Q: What does PBEsol give for ordered Hf0.5Zr0.5O2 (P-4m2, tetragonal)?
A: The ε(0) is 55.3.
As measured, Hf0.5Zr0.5O2 (orthorhombic Pca2_1 (ferroelectric), Pca21) has a static permittivity of 32 (film, 10 nm, 300 K, capacitance-electric field measurement).

Q: What does PW91 give for Hf4TiC2N3 (R3m, rhombohedral) (+1.5% [0001] uniaxial strain)?
A: The calculated Eg is 0.00 eV.

Q: What does PBEsol give for Li2FeCoO4 (C2/m, monoclinic)?
A: The compression modulus is 130 GPa.

Task: estimate the PBEsol result for HfTi3Se5O3 (Pmm2, orthorhombic) (with the lattice vectors of HfTa3Se5O3).
Answer: calculated Eg 0.00 eV

Task: estimate the PBEsol result for PdMg (P4/mmm, tetragonal).
Answer: elastic Debye temperature θD 311.3 K

Q: What does PBEsol give for BiOBr (Pnma) (+0.75% biaxial strain in the (001) plane)?
A: The orientationally averaged effective hole mass (harmonic average) is 1.052 m0, the E_strained − E_unstrained is 0.658 meV atom⁻¹ and the average in-plane normal stress (+ tensile, − compressive) is 0.643 GPa.

Q: What does PBE+U give for VCr2O6 (P4_2/mnm, tetragonal)?
A: The magnetic moment per atom is 0.56 μ_B/atom.

Q: What does rVV10 give for GeBiSb3Se7 (P3m1)?
A: The ρ is 5.972 g/cc, the mean nearest-neighbour distance is 2.884 Å, the lattice parameter along the a axis is 4.137 Å, the lattice constant c is 22.50 Å and the average distance from the Se site to the atoms in its nearest-neighbour shell is 2.953 Å.

Q: What does SevenNet-0 (machine-learned potential) give for Co3Cu (P-6m2, hexagonal)?
A: The C44 is 21.08 GPa, the VRH Poisson's ratio is 0.368, the speed of sound (longitudinal, polycrystalline) is 5.136 km s⁻¹, the polycrystalline shear wave velocity is 2.345 km s⁻¹ and the elastic Debye temperature θD is 353.0 K.

Task: estimate the PBE result for RuSTe (Cm, monoclinic) (remark: doubtful: it includes the strain energy of another functional's geometry).
Answer: formation energy -0.16 eV/atom

Q: What does rSCAN give for VWGe4 (Pmc2_1, orthorhombic)?
A: The formation energy is -0.03 eV/atom.

Q: What does PET-OMat-S+D3(BJ) (machine-learned potential) give for ordered WS1.25Se0.75 (Pm, monoclinic) (under biaxial strain of +3% in the (001) plane)?
A: The E_strained − E_unstrained is 24.65 meV atom⁻¹ and the average in-plane normal stress (+ tensile, − compressive) is 6.854 GPa.

Task: estimate the r2SCAN result for CaZnO2 (P-6m2).
Answer: CBM effective mass 0.24 m0

Task: estimate the HSE06+D3(BJ) result for MgSn5O6 (Cm, monoclinic).
Answer: calculated lowest direct bandgap 2.375 eV

Q: What does PBE+D3(BJ) give for Ti2CO2 (I-4m2, tetragonal)?
A: The formation energy is -1.78 eV/atom.

Task: estimate the PBEsol result for Mg2Ag3In3 (P-6m2) (-1.2% biaxial strain in the (0001) plane).
Answer: average DOS within approximately ±0.2 eV of the Fermi level 0.293 states/eV per atom

Q: What does GFN1-xTB (tight binding) give for hcp iridium (under biaxial strain of -1% in the (0001) plane)?
A: The lowest Γ-point phonon frequency excluding acoustic modes (imaginary reported as negative) is 64.65 cm-1.

Q: What does PBEsol give for VTi3Si2Ge2 (Pm, monoclinic) (+2.4% (010) biaxial strain, out-of-plane dimension fixed)?
A: The average DOS within approximately ±0.2 eV of the Fermi level is 0.555 states/eV per atom, the E_strained − E_unstrained is 16.61 meV atom⁻¹ and the average in-plane normal stress (+ tensile, − compressive) is 7.290 GPa.

Task: estimate the PBEsol result for KCd13 (Fm-3c, cubic).
Answer: average DOS within approximately ±0.4 eV of the Fermi level 0.240 states/eV per atom

Task: estimate the PBE+D3(BJ) result for PtSeTe (P3m1) (+2% uniaxial strain along [1-100]).
Answer: calculated Eg 0.00 eV

Task: estimate the LDA result for CoAg (P-6m2, hexagonal) (-1.2% [11-20] uniaxial strain).
Answer: average DOS within approximately ±0.2 eV of the Fermi level 1.331 states/eV per atom, mean Fermi speed 2.600 10⁵ m/s, spin polarisation in the vicinity of the Fermi level -76.28 %, maximum local spin moment 1.627 μ_B, E_strained − E_unstrained 1.082 meV atom⁻¹ and uniaxial tensile stress (negative in compression) -2.297 GPa

Task: estimate the rVV10 result for ZrSnTe4 (P-3m1, trigonal).
Answer: average DOS within approximately ±0.2 eV of the Fermi level 0.410 states/eV per atom

Q: What does PBE give for TaTi2NiSi4 (Pm)?
A: The ρ is 6.453 g/cc, the mean nearest-neighbour distance is 2.416 Å, the lattice parameter along the a axis is 4.948 Å, the lattice parameter b is 3.738 Å, the lattice constant c is 6.319 Å and the β (conventional cell) is 99.69 degrees.

Task: estimate the LDA result for ZrAl2 (P6/mmm).
Answer: average DOS within approximately ±0.2 eV of the Fermi level 0.380 states/eV per atom and mean Fermi speed 6.464 10⁵ m/s

Task: estimate the PBE result for Hf2Ti3CN4 (R3m, rhombohedral) (+0.75% [0001]/[1-100] shear strain).
Answer: mean nearest-neighbour distance 2.175 Å, shortest C–neighbor distance in the first coordination shell 2.162 Å and longest C–X distance (X = first-shell neighbor) 2.235 Å

Q: What does SevenNet-l3i5 (machine-learned potential) give for ordered ZnS0.25Se0.75 (P4/mmm, tetragonal)?
A: The formation energy is -0.42 eV/atom.

Q: What does GW (G0W0 from PBE) give for WMoS2Se2 (P-6m2, hexagonal)?
A: The calculated Eg is 1.12 eV.
Measurements on WMoS2Se2 (alloy, P63/mmc) find an optical gap of 1.74 eV (nanostructure, UV-Vis absorbance).

Q: What does r2SCAN give for PtNiGeSi (P21/m) (+4.5% shear strain between [001] and [010])?
A: The average DOS within approximately ±0.2 eV of the Fermi level is 0.350 states/eV per atom.

Q: What does PBE give for GaN (gallium nitride) (P6_3/mmc, hexagonal) (remark: doubtful: it includes the strain energy of another functional's geometry)?
A: The energy relative to wurtzite is 609.4 meV atom⁻¹.

Q: What does PET-OMAD-S (machine-learned potential) give for RbBC7 (Amm2, orthorhombic)?
A: The compression modulus is 98 GPa.

Task: estimate the rev-vdW-DF2 result for CrSSe (P3m1, trigonal) (under biaxial strain of +0.5% in the (0001) plane).
Answer: average DOS within approximately ±0.4 eV of the Fermi level 0.599 states/eV per atom, spin polarisation in the vicinity of the Fermi level 75.37 %, maximum local spin moment 2.428 μ_B, E_strained − E_unstrained 0.322 meV atom⁻¹ and average in-plane normal stress (+ tensile, − compressive) 0.651 GPa

Task: estimate the PBE result for InVC2 (P3m1).
Answer: V/N 14.0 Å³ per atom